Simulation summary

HfZrSi$_{2}$ (space group P2$_{1}$/m) by PET-MAD-S 1.6 (machine-learned potential) → formation energy -0.92 eV per atom
GaAlS3 (space group Cc), -0.75% biaxial strain in the (001) plane by PET-OMat-S (machine-learned potential) → volume 22.5 Å³ per atom
cubic HfO$_{2}$ by MACE-MPA-0+D3(BJ) (machine-learned potential) → volume 10.7 Å³ per atom; vs experiment: volume = 11.15 Å³/atom (diffraction)
ScNi (space group Pm-3m), (001)-plane biaxial strain: +1.5% by DFT-LDA (remark: without LO-TO splitting) → highest zone-center phonon 192 cm⁻¹
FeZrCaSrO$_{6}$ (space group F-43m) by MS2 → magnetic moment 0.20 μB per atom
MnVP$_{2}$S$_{6}$ (space group C2) by r2SCANh → calculated band gap 2.33 eV
Zn$_{7}$S$_{4}$Se$_{3}$ (space group R3m) by DFT (PBEsol) → formation energy -0.74 eV per atom
Ti$_{2}$TaHfO$_{8}$ (space group Pmmm), (001)-plane biaxial strain: -1% by DFT (PBEsol) → volume 11.1 Å³ per atom
Al$_{2}$InSc$_{4}$N$_{7}$ (space group R3m), [1-100] axis strained uniaxially by -0.75% by DFT (PBE) → volume 10.8 Å³ per atom
GeSi$_{3}$O$_{8}$ (space group P3m1) by HSE06@PBE → calculated band gap 6.66 eV
ScN (space group Fm-3m), at the lattice parameters of TiN by DFT (PBEsol) → Poisson's ratio (Hill average) 0.256, longitudinal speed of sound in a polycrystal 11.91 km/s, transverse speed of sound in a polycrystal 6.819 km/s, elastic Debye temperature 1073 K; vs experiment: unstrained ScN (Fm-3m): Debye temperature = 721 K
Ag$_{2}$AuCo (space group Pmm2), at the lattice parameters of IrAuAg$_{2}$ by DFT (PBE) → mean distance to the nearest neighbour 2.809 Å, mean distance from the Co site to its 12 nearest neighbours 2.875 Å
GeZrBi$_{2}$Br$_{2}$, 2D sheet, at the lattice parameters of HfZrBi$_{2}$Br$_{2}$ by vdW-DF-cx → work function 4.28 eV
TiSiC2 (space group R3m) by PET-OMAD-S (machine-learned potential) → shear modulus (Hill average) 69.54 GPa, Young's modulus (Hill average) 184.8 GPa, elastic constant C11 318.8 GPa, elastic constant C12 104.5 GPa, elastic constant C13 106.0 GPa, elastic constant C33 346.6 GPa
Nb$_{2}$TlCsO$_{7}$ (space group P4/mmm) by DFT (PBE) → calculated band gap 0.00 eV
PbSi$_{4}$C$_{5}$ (space group P3m1) by PBE0 → calculated smallest direct gap 2.578 eV
AlYSc$_{2}$O$_{6}$ (space group R3) by DFT (PBEsol) (remark: doubtful) → electron effective mass 3.21 electron masses
MoZrN$_{2}$ (space group R-3m), (0001)-plane biaxial strain: -0.75% by DFT (PBEsol) → strain normal to the (0001) plane 0.861 %
LiO$_{3}$Cl (space group Pnma) by DFT (PBE) (remark: doubtful: it includes the strain energy of another functional's geometry) → formation energy -0.61 eV per atom; vs experiment: LiO3Cl (phase not stated): formation enthalpy = -87.36 kcal/mol
cubic TiBaO$_{3}$ (space group Pm-3m), [110] axis strained uniaxially by -3.6% by DFT (PBEsol) → volume 12.3 Å³ per atom; vs experiment: unstrained TiBaO3 (Pm-3m): volume = 12.87 Å³/atom (diffraction)
NbOsO4 (space group Cmmm), +1% uniaxial strain along [100] by MACE-MPA-0 (machine-learned potential) (remark: doubtful: it relaxed to a cell whose proportions differ from the given one's by over 8%) → energy relative to the unstrained cell 0.632 meV/atom, uniaxial stress, positive in tension 1.760 GPa
CrAgSSe (space group R3m) by DFT (PBE) → density 5.996 g/cm³, mean distance to the nearest neighbour 2.557 Å, lattice constant a 3.622 Å, lattice constant c 19.81 Å, mean distance from the Ag site to its 6 nearest neighbours 2.853 Å
In$_{2}$Sc$_{5}$N$_{7}$ (space group R-3m) by DFT-LDA → electron effective mass 0.48 electron masses
MnCrO3 (space group R3) by DFT (PBE) (remark: doubtful) → largest spin moment on one atom 4.032 μB
PbHfO3 (space group Pbam), +0.5% uniaxial strain along [010] by CHGNet 0.3.0 (machine-learned potential) → energy relative to the unstrained cell 0.166 meV/atom, uniaxial stress, positive in tension 0.736 GPa
ZrS$_{2}$ (space group P-3m1), (0001)-plane biaxial strain: -1% by B3LYP → calculated smallest direct gap 2.651 eV
HfPbSr$_{2}$O$_{6}$ (space group Pmm2) by MACE-MPA-0 (machine-learned potential) → volume 15.1 Å³ per atom
19H-SiC (space group P3m1), [0001] axis strained uniaxially by +4.5% by Tersoff (force field) → volume 10.5 Å³ per atom; vs experiment: unstrained SiC (P3m1): volume = 10.34 Å³/atom (diffraction)
orthorhombic InS (space group Pnnm), (001)-plane biaxial strain: -0.75% by DFT (PBEsol) → calculated smallest direct gap 1.378 eV; vs experiment: unstrained InS (orthorhombic, Pnnm): smallest direct gap = 2.58 eV (single crystal, 10 K, optical absorption)
GaInAs$_{2}$ (space group R-3m) by r2SCAN meta-GGA → density of states within about 0.2 eV of the Fermi level 0.531 states/eV per atom, mean Fermi velocity 7.746 10⁵ m/s
Ge$_{2}$ZrTiO$_{8}$ (space group Pmm2) by DFT (PBEsol) → density 5.119 g/cm³, mean distance to the nearest neighbour 1.885 Å, lattice constant a 3.055 Å, lattice constant b 3.671 Å, lattice constant c 11.93 Å, mean distance from the Ge site to its 4 nearest neighbours 1.883 Å
Bi$_{2}$Se$_{3}$ (space group Pnma) by DFT-LDA (remark: doubtful) → hole mass (harmonic mean over directions) 0.329 m_e; vs experiment: Bi2Se3 (R-3m): hole mass = 0.12 m_e